tetragonal Ir2MnZn5 (space group #139) was studied in PBEsol, where its ρ equals 11.87 g/cm3, its mean nearest-neighbor separation equals 2.656 angstrom, its lattice constant a equals 5.313 angstrom, its lattice parameter c equals 7.593 angstrom and its avg. NN distance at the Mn site (12 neighbors) equals 2.666 angstrom.
Within Hartree-Fock, CaNbVO6 (space group Cm) (+1.5% shear strain between [010] and [100]) is found to have a threshold energy for strong absorption (10 per micrometer) of 12.51 eV, a reflectance at 589 nm of 6.273 %, a RI at 589 nm of 1.668, a 589 nm extinction coefficient of 0.000, a RI at 193 nm of 1.740 and a 193 nm extinction coefficient of 0.000.
K2PdF6 (space group Fm-3m) was studied in r2SCAN, where its volume equals 15 A^3/atom. As measured, K2PdF6 (P-3m1) has a volume of 14.68 Å³/atom (diffraction).
Mg2Fe3Ge (space group R-3m) was studied in MS0, where its magnetic moment equals 1.0 Bohr magnetons per atom.
monoclinic C3H3BrN2Se3 (space group #11) was studied in MACE-MPA-0+D3(BJ) (machine-learned potential) (remark: doubtful: it relaxed to a cell whose proportions differ from the given one's by over 8%), where its bulk modulus K equals 13 GPa.
Within PBEsol, Zr2IrAu (space group Pmc21) (on the lattice of Zr2NiAu) is found to have a density of electronic states g(E) within roughly 0.2 eV on either side of the Fermi level of 0.610 states/eV per atom.
Within HSE06, tetragonal CoPd4Ni2Fe (space group #99) (remark: doubtful: it includes the strain energy of another functional's geometry) is found to have a formation energy of -0.2 eV atom⁻¹.
Within mBEEF, SnGeO4 (space group Cmmm) (+1.2% biaxial strain in the (100) plane) is found to have a hole effective mass (harmonic mean over directions) of 1.466 m_e, a total energy per atom referenced to zero strain of 2.884 meV per atom and an average in-plane normal stress (+ tensile, − compressive) of 5.963 GPa.
C6H12N3OP (space group R3m) (at 8 GPa) was studied in r²SCAN+D3(BJ), where its volume equals 6 A^3/atom. In the lab, C6H12N3OP (R3m) at ambient pressure shows a volume of 7.89 Å³/atom (diffraction).
tetragonal TaV2Ge2 (space group #127) (uniaxially strained by -1% along [100]) was studied in r2SCAN, where its calculated electronic band gap equals 0.0 eV.
Within HSEsol, AuCu3-type PuAl3 is found to have a density of electronic states g(E) within roughly 0.4 eV on either side of the Fermi level of 0.548 states/eV per atom and a largest local magnetic moment (spin contribution) of 5.053 Bohr magnetons.
rhombohedral Hf2LuCo9 (space group #166) was studied in PET-OMat-S (machine-learned potential), where its bulk modulus K equals 149 GPa.
orthorhombic Cu2CdGeSe2Te2 (space group #42) (uniaxially strained by -0.8% along [100]) was studied in r2SCAN, where its volume equals 26 A^3/atom.
ZrZnPbAl (space group Pmmm) was studied in HSE06, where its calculated electronic band gap equals 0.0 eV.
Within PBEsol, SrPdFeAs2 (space group F222) (+2.4% uniaxial strain along [001]) is found to have a calculated electronic band gap of 0.0 eV.
orthorhombic HgPb2SnS4 (space group #65) was studied in HSE06, where its calculated electronic band gap equals 0.0 eV.